DFT results

formula & symmetry & system & theory & remark & result & expt. \\
\hline
orthorhombic ordered Ta$_{0.5}$Nb$_{0.5}$N & Imm2 & - & TPSS & - & volume 11.0 Å³/atom & - \\
cubic platinum monogermanide & P2$_1$3 & - & MACE-MPA-0 (machine-learned potential) & - & volume 16.6 Å³/atom & PtGe (Pnma): volume 16.14 Å³/atom (diffraction) \\
rutile tin dioxide & P4$_2$/mnm & - & PBE & - & volume 12.8 Å³/atom & volume 11.92 Å³/atom (diffraction) \\
AuGa2 & Fm-3m & - & LDA & - & volume 18.4 Å³/atom & volume 18.57 Å³/atom (diffraction) \\
monoclinic Li$_2$H$_2$OS & Pm & - & HSE06@PBE & - & computed minimum direct band gap 4.612 eV & - \\
orthorhombic ordered Ge$_{0.5}$Si$_{0.5}$O$_2$ & Cmmm & biaxial ε$_∥$ = +2.4%, (001) plane & GLLB-SC & - & computed minimum direct band gap 5.066 eV & - \\
HgZnS2 & P3m1 & - & LDA & - & volume 21.7 Å³/atom & - \\
Sn$_3$Se$_5$S & - & 2D sheet, +2% equibiaxial in-plane strain & PBEsol & - & computed bandgap 0.90 eV & - \\
GeTi3O8 & R3m & +3.6% biaxial strain in the (0001) plane, other dimensions held & PBEsol & - & mean distance to the closest neighbouring atom 1.814 Å; d$_{min}$(Ti–first shell) 1.822 Å; maximum first-shell bond length around titanium 1.856 Å & - \\
rhombohedral InSbSeTe$_2$ & R3m & uniaxial [1$\bar{1}$00] strain of +1.5% & PBE+D3(BJ) & - & strain averaged over the two transverse directions -0.551 % & - \\
tetragonal SrLi$_4$Se$_2$I$_2$ & P4/mmm & +3% shear deformation between [001] and [100] & GLLB-SC & - & computed bandgap 4.51 eV & - \\
CdSc2O4 & I-4 & - & PBE & - & volume 17.4 Å³/atom & - \\
rhombohedral AgNiCo$_2$ & R3m & - & PBEsol & - & formation energy per atom 0.22 eV atom⁻¹ & - \\
monoclinic ordered Mg$_{0.6}$Zn$_{0.4}$O & C2/m & biaxial ε$_∥$ = +0.8%, (001) plane & rigid-ion Morse (force field) & - & E(ε) − E(0) 1.273 meV/atom; mean in-plane stress σ$_∥$ (positive = tensile) 2.668 GPa & - \\
rock-salt titanium nitride & Fm$\bar{3}$m & - & SevenNet-l3i5 (machine-learned potential) & - & polycrystalline P-wave velocity 9.444 km/s; transverse elastic wave velocity in the polycrystal 5.119 km/s; θ$_D$ from the mean sound velocity 800.1 K & longitudinal speed of sound 9.4 km/s (Brillouin scattering), transverse speed of sound 5.72 km/s (Brillouin scattering), Debye temperature 636 K (B1, calorimetric, computed per mole of metal atoms, not per mole of all atoms, low-temperature specific heat) \\
h-scandium nitride & P6$_3$/mmc & - & PBEsol & - & volume 13.1 Å³/atom & ScN (Fm-3m): volume 11.39 Å³/atom (diffraction) \\
hexagonal ordered W$_{0.75}$Mo$_{0.25}$Se$_2$ & P$\bar{6}$m2 & biaxial ε$_∥$ = -0.5%, (0001) plane & PBE+D3(BJ) & - & a-axis lattice constant 3.264 Å; c 25.60 Å; D$_{calc}$ 8.996 g/cm³; mean distance to the closest neighbouring atom 2.531 Å; d$_{min}$(Se–first shell) 2.525 Å; maximum first-shell bond length around selenium 2.533 Å & - \\
orthorhombic AlInScN$_3$ & Imm2 & uniaxial [001] strain of +2.4% & AM05 & - & average electron effective mass 0.50 m_0 & - \\
rhombohedral VNaSe$_2$ & R$\bar{3}$m & - & PBEsol & - & volume 20.3 Å³/atom & - \\
Fe6PtNi & P4/mmm & - & PBEsol & doubtful & c 6.165 Å & - \\
w-boron nitride & P6$_3$mc & (10$\bar{1}$0)-plane biaxial strain: -3%, cell clamped out of plane & non-SCC DFTB (tight binding) & - & E(ε) − E(0) 29.27 meV/atom; mean in-plane stress σ$_∥$ (positive = tensile) -26.75 GPa & - \\
rhombohedral ordered CdS$_{0.75}$Se$_{0.25}$ & R3m & biaxial ε$_∥$ = +2%, (0001) plane & PBE & - & hole effective mass (harmonic mean over directions) 0.312 m_0; E(ε) − E(0) 5.280 meV/atom; mean in-plane stress σ$_∥$ (positive = tensile) 1.722 GPa & - \\
orthorhombic Pt$_4$YSrC$_4$ & F222 & - & MACE-MPA-0 (machine-learned potential) & doubtful: it relaxed to a cell whose proportions differ from the given one's by over 8%; without LO-TO splitting & highest Γ-point phonon frequency 512 cm^-1 & - \\
NaCl-type tin selenide & - & - & LDA & - & B$_0$ 60 GPa & SnSe (Pnma): bulk modulus 31 GPa (isothermal) \\